DFT results

Rb2Se (Fdd2) | HSE06 | calculated VBM–CBM gap 2.6 eV
TiRuIrGa (F-43m) | TM (remark: doubtful: the gap is so narrow that the bands may be crossed or inverted) | calculated VBM–CBM gap 0.0 eV
NbRhSb (F-43m) | LDA | calculated VBM–CBM gap 0.0 eV
Ba2Ag2S2Se (C2/m), +3% biaxial strain in the (001) plane | AM05 | calculated VBM–CBM gap 1.1 eV
Ti5Sn (Cmmm) | GAM | calculated VBM–CBM gap 0.0 eV
MoTaCN (P31m) | HSEsol | calculated VBM–CBM gap 0.0 eV
Ta3Mo4 (R-3m) | SCAN | calculated VBM–CBM gap 0.0 eV
scheelite-type CaMoO4 (I41/a), -1% biaxial strain in the (001) plane | HSE06 | calculated VBM–CBM gap 4.9 eV; vs experiment: unstrained CaMoO4 (I41/a): band gap 4.76 eV (single crystal, optical absorption edge)
RbBaBi (P63/mmc), on the lattice of RbBaSb | AM05 | calculated VBM–CBM gap 0.0 eV
In4Al2AsBi5 (P3m1) | HSE12s | calculated VBM–CBM gap 0.0 eV
Sn2As2Te5 (P-3m1), -2% biaxial strain in the (0001) plane | HSE06 | calculated VBM–CBM gap 0.3 eV
CsK2Sb (Fm-3m) | DD-RSH-CAM | calculated VBM–CBM gap 1.7 eV; vs experiment: band gap 1.0 eV (cubic, AlCu2Mn type, p-type)
WOF3 (Cmcm), +1.6% biaxial strain in the (100) plane | r²SCAN+rVV10 | calculated VBM–CBM gap 0.0 eV
Ba4Zr3PbO12 (Im-3m), -1.6% uniaxial strain along [111] | r²SCANh | calculated VBM–CBM gap 3.8 eV
ZrTiSi (I4/mmm), +2.4% biaxial strain in the (001) plane | r2SCAN | calculated VBM–CBM gap 0.0 eV
4H-ZnS (P63mc), -0.8% uniaxial strain along [0001] | WC | calculated VBM–CBM gap 2.4 eV; vs experiment: unstrained ZnS (4H, P63mc): band gap 3.85 eV
TaNi6In (P4/mmm) | HISS | calculated VBM–CBM gap 0.0 eV
AlSiCN (P3m1) | AM05 | calculated VBM–CBM gap 3.3 eV
Ta2Nb4Mo5W (I4/mmm) | r2SCAN | calculated VBM–CBM gap 0.0 eV
HgMgSe2 (Pmc21), +3.6% biaxial strain in the (001) plane, other dimensions held | PBEsol | calculated VBM–CBM gap 0.5 eV
Rh3Zn2Sb (P-3m1), +3% uniaxial strain along [11-20], other dimensions held | PBEsol | calculated VBM–CBM gap 0.0 eV
ScSeF (C2/m), on the lattice of InSeF | HSE06+D3(BJ) | calculated VBM–CBM gap 2.9 eV
LaCuIn3 (Fmm2) | HISS+SOC | calculated VBM–CBM gap 0.0 eV
Mn4Fe2Si5Ge (Imm2) | r2SCAN | calculated VBM–CBM gap 0.0 eV